First-principles data

| Formula | Symmetry | System | Theory | Remark | Result | expt. |
|---|---|---|---|---|---|---|
| BiCrTi5V | Pmm2, No. 25 | - | PBEsol+DMFT at 600 K with a fixed double counting | - | magnetic-ion character at the poorer band edge in DMFT, set to 0 if gapless or if a wide band determines the gap 0.00 % | - |
| Pd2Se4Ta | C2/m, No. 12 | - | r2SCAN+rVV10 | - | mean atomic volume 22 Å³/atom | - |
| Mn5O12Si | Cmmm, No. 65 | - | r2SCAN+U | - | theoretical density 5.07 g/cm3; formation energy ΔEcp relative to the most competing phases 39 meV per atom | - |
| AgCaTe2 | P63/mmc, No. 194 | - | r2SCAN meta-GGA | - | largest atomic magnetic moment 0.15 μB; saturation magnetization 0.00 T; absolute DOS spin polarization at EF 0.00 %; energy of the lowest non-ferromagnetic order relative to the ferromagnetic state -21 meV per magnetic atom | - |
| CRu4 | R-3m, No. 166 | non-spin-polarized | r2SCAN meta-GGA | - | formation energy 0.1 eV atom⁻¹ | - |
| F3HMg4MnO17P4V3 | P1, No. 1 | - | r2SCAN+U | the magnetic order is undecided | largest atomic magnetic moment 4.17 μB; saturation magnetization 0.06 T; energy of the lowest non-ferromagnetic order relative to the ferromagnetic state -48 meV per magnetic atom | - |
| manganese(III) fluoride | C2/c, No. 15 | - | r2SCAN+U | - | theoretical density 3.67 g/cm3; formation energy ΔEcp relative to the most competing phases -82 meV per atom | density 3.701 g/cm³ (monoclinic, VF3 type, powder, 291 K, X-ray diffraction) |
| B2MoO6 | P1, No. 1 | compare: mixture | RPBE against the same mixture relaxed again | - | ΔE_RPBE vs. competing-phase mixture 9 meV per atom | - |
| La4O5 | R-3m, No. 166 | - | r2SCAN meta-GGA | - | theoretical density 6.93 g/cm3; formation energy ΔEcp relative to the most competing phases 54 meV per atom; cohesive energy 6.68 eV atom⁻¹; density of states at the Fermi level 0.17 per eV per atom | - |
| Cu8O11 | Fdd2 | - | r2SCAN meta-GGA | - | G-modulus 52 GPa; Young's modulus 136 GPa | - |
| CrGa | R-3m | - | r2SCAN meta-GGA | - | mean atomic volume 15 Å³/atom | volume 13.78 Å³/atom (diffraction) |
| B2CS2Si | P3m1, No. 156 | - | HSE06 hybrid DFT | - | calculated band-gap energy 1.9 eV | - |
| As4Ba3CuLa | P2/c, No. 13 | - | r2SCAN meta-GGA | - | mean atomic volume 32 Å³/atom | - |
| manganese metagermanate | P63/mmc, No. 194 | - | r2SCAN meta-GGA | - | theoretical density 5.31 g/cm3; formation energy ΔEcp relative to the most competing phases 158 meV per atom; cohesive energy 4.86 eV atom⁻¹ | MnGeO3 (orthopyroxene (enstatite type), Pbca): density 4.777 g/cm³ (X-ray lattice constants) |
| HfO3Zn | R-3, No. 148 | - | r2SCAN meta-GGA | - | mean atomic volume 12 Å³/atom | - |
| Tl2MoSe4 | C2 | - | r2SCAN meta-GGA | - | calculated Eg (direct) 0.56 eV | - |
| Au2InSe5Y | P-1, No. 2 | - | r2SCAN+rVV10 | - | formation energy -0.8 eV atom⁻¹ | - |
| Cr5Ge | R-3m, No. 166 | - | r2SCAN meta-GGA | - | magnetization M 0.0 μ_B/atom | - |
| Al6CuMn6Ru16SiV2 | Fm-3m, No. 225 | - | r2SCAN meta-GGA | - | bulk modulus B0 234 GPa | - |
| GaW | C2/m, No. 12 | - | r2SCAN meta-GGA | - | mean atomic volume 18 Å³/atom | - |
| Mn2FeSbO6 | R3 | transition: Curie | HSE06 fit to orders | - | mean-field Curie temperature from HSE06 energy mapping 359 K; paramagnetic Curie temperature θp by energy-mapping analysis with HSE06 -473 K | Mn2FeSbO6 (P21/c): Curie-Weiss temperature -180 K (roughly, fitted between 300 and 500 K, from the magnetic susceptibility, on a polycrystal) |
| claudetite (As2O3) | P21/c | - | evGW0 | - | calculated band-gap energy 6.3 eV | band gap 4.0 eV (monoclinic) |
| wurtzite lithium bromide | P63mc, No. 186 | - | the relaxation of a second structure type (r2SCAN+rVV10) | - | DFT band gap in the rock-salt structure 5.92 eV | - |
| Ti5CrIn2 | I4/mcm | - | r2SCAN meta-GGA | - | magnetization M 0.2 μ_B/atom | - |